Simulation summary

| Compound | Space group | System | measured | Theory | Result |
|---|---|---|---|---|---|
| RuO4 | C2/c | +1% biaxial strain in the (001) plane | unstrained RuO4 (monoclinic, C2/c): density 3.29 g/cm³ (298 K) | r2SCAN+D3(BJ) | lattice parameter a 9.235 Å; cell parameter along the b axis 4.350 Å; length of lattice vector c 8.245 Å; ρ$_{calc}$ 3.711 g/cm³; mean nearest-neighbour (NN) spacing 1.689 Å; shortest O–neighbor distance in the first coordination shell 1.688 Å |
| SnO | Pmn21 | - | SnO (tetragonal, P4/nmm): density 6.45 g/cm³ (298 K) | r2SCAN+D3(BJ) | lattice parameter a 3.307 Å; cell parameter along the b axis 5.743 Å; length of lattice vector c 4.038 Å; ρ$_{calc}$ 5.834 g/cm³; mean nearest-neighbour (NN) spacing 2.122 Å; shortest Sn–neighbor distance in the first coordination shell 2.122 Å |
| PtCo4Ni3 | Pmm2 | -2% biaxial strain in the (010) plane | - | DFT-PBEsol | lattice parameter a 2.474 Å; cell parameter along the b axis 3.588 Å; length of lattice vector c 9.826 Å; ρ$_{calc}$ 11.55 g/cm³; mean nearest-neighbour (NN) spacing 2.377 Å; shortest Pt–neighbor distance in the first coordination shell 2.474 Å |
| C4H12F4O2S2Sn2 | P-1 | at 4.5 GPa | C4H12F4O2S2Sn2 (P-1): a = 5.672, b = 7.76, c = 7.88 Å (single crystal, 100 K, single-crystal X-ray diffraction, on the paper's own axes) | r2SCAN+D3(BJ) | lattice parameter a 5.138 Å; cell parameter along the b axis 7.320 Å; length of lattice vector c 7.271 Å; ρ$_{calc}$ 3.183 g/cm³; mean nearest-neighbour (NN) spacing 1.377 Å; shortest S–neighbor distance in the first coordination shell 1.536 Å |